GaAl2P3 (P3m1) was studied in HSE06@PBE, where its calculated minimum direct band gap equals 2.980 eV.

LiCuCl2 (R-3m) was studied in SevenNet-0 (machine-learned potential), where its formation energy from the elements equals -1.08 eV atom⁻¹.

Within MACE-MPA-0 (machine-learned potential), ordered In0.5Ga0.5Sb (P3m1) (remark: without LO-TO splitting) is found to have an ω_max(Γ) of 194 cm⁻¹.

Within LAK, NiFe (Fmmm) (remark: doubtful: it includes the strain energy of another functional's geometry) is found to have an energy per atom referenced to the Pmmn atomic arrangement of -10.80 meV/atom.

A 2D slab of HfSe2 was studied in WC, where its conduction-band effective mass equals 0.30 m_e.

Si5C3Ge2 (P3m1) was studied in SCAN (remark: doubtful: it includes the strain energy of another functional's geometry), where its formation energy from the elements equals 0.15 eV atom⁻¹.

1T-TiSe2 was studied in LDA, where its volume per atom equals 19.7 Å³/atom. In experiments on it, the volume is 21.60 Å³/atom (diffraction).

WTeMo2O12 (Cm) (biaxial ε_∥ = -0.5%, (001) plane) was studied in optB88-vdW, where its volume per atom equals 14.3 Å³/atom.

Within PBEsol, LaScB2Se6 (R-3) is found to have a calculated band gap E_g of 1.44 eV.

Within PBE, ordered W0.5Mo0.5SSe (Pm) (remark: doubtful: it includes the strain energy of another functional's geometry) is found to have a formation energy from the elements of -0.78 eV atom⁻¹.

PtNi3Si4 (Pm) (biaxial ε_∥ = -0.5%, (001) plane) was studied in PET-OMat-S (machine-learned potential), where its volume per atom equals 12.9 Å³/atom.

Within PBE, Ta3Mo2CrN6 (C2/m) (biaxial ε_∥ = -2.25%, (001) plane) is found to have an a of 14.51 angstrom, a cell length b of 2.836 angstrom, a unit-cell parameter c of 5.761 angstrom, a crystallographic density D_x of 12.20 g/cm^3, a nearest-neighbor distance averaged over all atoms of 2.143 angstrom and a shortest N–X distance (X in the first shell) of 2.112 angstrom.